| Compound | Symmetry | System | Theory | Remark | Calculated band-gap energy [eV] | experiment |
|---|---|---|---|---|---|---|
| MgCdCl4 | C2/m | sheet, 1 layer | HSE06 | - | 5.65 | - |
| trigonal MoSi₃C₄ (112̄0) surface | P3m1 | 4.6 Å thick | r²SCAN+rVV10 | - | 0.00 | - |
| monoclinic Al₅InGa₂P₂As₆ | Pm | - | HSE06 | - | 1.95 | - |
| 2H-PbI₂ | P3̄m1 | - | PBE+D3(BJ) | - | 2.18 | band gap = 2.3 eV |
| monoclinic K₆CSe | C2/m | - | RPBE | doubtful: it relaxed to a cell whose proportions differ from the given one's by over 8% | 0.00 | - |
| trigonal VAlBi (0001) surface | P3₁12 | 12.1 Å thick | WC | doubtful | 0.00 | - |
| LiNbO3 | P4mm | - | PBE0@PBE | - | 4.51 | LiNbO3 (R3c): band gap = 4.0 eV (approximate) |
| monoclinic Mo₃S₄Se₂ | Cm | free-standing 2D crystal, 2 monolayers | PBE+D3(BJ) | - | 1.01 | - |
| orthorhombic PtPdGe₂ (010) surface | Pmn2₁ | 11.4 Å thick | PBEsol | - | 0.00 | - |
| WZ AlAs | - | - | HSE06 | - | 2.43 | AlAs (F-43m): band gap = 2.16 eV |
| monoclinic InAl₂N₃ | Cm | - | PBE | - | 1.82 | - |
| tetragonal KInTe₂ | I4/mcm | - | HSE06@PBE | - | 1.68 | - |
| tetragonal CdIn | P4/nmm | - | PBE+D3 | - | 0.00 | - |
| zinc blende Si₀.₅Sn₀.₅ (110) surface | - | H-terminated 6.4 Å slab | HSE06@PBE | - | 1.97 | - |
| Cd3SSe2 | R3 | - | PBE | - | 0.70 | - |
| cubic ReSTe (001) surface | F4̄3m | 10.2 Å thick | HSE03 | - | 0.00 | - |